DFT results

Within DFT (r2SCAN), monoclinic InAl3O6 (Cm) (+1.6% biaxial strain parallel to (001), zero out-of-plane strain) is found to have a computed smallest direct gap of 3.850 eV.
L10 NiFe (P4/mmm) (started as Cmmm) was studied in EAM (force field), where its total energy with respect to the CsCl structure type equals -57.76 meV per atom.
monoclinic MgCd3S4 (Pm) was studied in DFT (r2SCAN), where its density equals 4.113 g cm⁻³, its average nearest-neighbor distance ⟨dNN⟩ equals 2.497 angstrom, its lattice parameter a equals 6.700 angstrom, its unit-cell parameter b equals 4.130 angstrom, its c-axis lattice parameter equals 7.145 angstrom and its angle between the a and c axes of the conventional cell equals 90.04 deg.
monoclinic WMoO6 (P21) (ε_[100] = +0.75%, uniaxial) was studied in DFT (r2SCAN) (remark: doubtful: the cells may differ in a second way, such as a distortion that only some of them made, so their differences needn't come from the stated change), where its electron effective mass m* equals 0.54 m_0.
hexagonal MnB2 (manganese diboride) (P6/mmm) was studied in DFT-PBEsol (remark: not the ground state), where its mean density of states in a window of roughly ±0.2 eV centred on EF equals 0.309 states/eV per atom, its average Fermi velocity equals 4.987 10⁵ m/s, its near-EF spin polarization equals -1.40 % and its maximum local spin moment equals 1.706 Bohr magnetons. Experiment gives it an ordered moment of 2.6 μB (for Mn, by neutron diffraction).
β-Sn (I41/amd) was studied in DFT-PBEsol, where its mean atomic volume equals 26.7 Å^3/atom. When Sn (I41/amd) is measured, the volume is 27.06 Å³/atom (298 K, diffraction).
KMgSb (P4/nmm) was studied in DFT-PBE, where its lowest zone-center optical phonon frequency (negative if imaginary) equals 73.55 cm-1.
Within PET-OMat-S (machine-learned potential), CuAu-ordered Ga2SbAs (P-4m2) (-0.5% biaxial strain in the (001) plane) is found to have a lowest zone-center optical phonon frequency (negative if imaginary) of 63.97 cm-1.
trigonal B2NP (P3m1) was studied in DFT-PBEsol, where its formation energy per atom equals -0.32 eV per atom.
Within DFT-PBE, trigonal LaScO3 (lanthanum scandate) (P3m1) is found to have a mean atomic volume of 14.2 Å^3/atom. Experiment gives LaScO3 (Pnma) a volume of 13.31 Å³/atom (diffraction).
monoclinic Ag2H2OSe (Pm) (+4.5% shear, axes [010] and [100]) was studied in DFT-PBEsol, where its average nearest-neighbor distance ⟨dNN⟩ equals 1.566 angstrom, its shortest Ag–X distance (X in the first shell) equals 2.170 angstrom and its longest Ag–X distance (X = first-shell neighbor) equals 2.366 angstrom.
Within GFN1-xTB (tight binding), zinc-blende SiGe (F-43m) (remark: without LO-TO splitting) is found to have a highest optical phonon frequency at Γ of 332 cm-1. Experimentally, Si0.5Ge0.5 (diamond-type random alloy, Fd-3m) has a highest zone-centre phonon of 490 cm⁻¹ (film, 300 K, Raman scattering).